CsCl-type RuAl by GGA-PBE => C$_{44}$ 127.9 GPa, Poisson's ratio ν$_{H}$ in the Hill approximation 0.275, polycrystalline longitudinal sound velocity 6.649 km s⁻¹, polycrystalline transverse sound velocity 3.705 km s⁻¹, Debye temperature Θ$_{D}$ from the average sound velocity 515.4 K; vs experiment: Poisson's ratio 0.28 (polycrystal, experimental column of Table 8)
LaYAl2O6 (P4/mmm) by SevenNet-0 (machine-learned potential) => C$_{44}$ 112.8 GPa
K2SrC2O6 (R-3m) by MACE-MPA-0 (machine-learned potential) => C$_{44}$ 13.31 GPa, Poisson's ratio ν$_{H}$ in the Hill approximation 0.286, polycrystalline longitudinal sound velocity 4.893 km s⁻¹, polycrystalline transverse sound velocity 2.676 km s⁻¹, Debye temperature Θ$_{D}$ from the average sound velocity 355.0 K
NbLi$_{2}$AsO$_{6}$ (R-3) by SevenNet-l3i5 (machine-learned potential) => C$_{44}$ 118.0 GPa, Poisson's ratio ν$_{H}$ in the Hill approximation 0.236, polycrystalline longitudinal sound velocity 8.132 km s⁻¹, polycrystalline transverse sound velocity 4.783 km s⁻¹, Debye temperature Θ$_{D}$ from the average sound velocity 732.4 K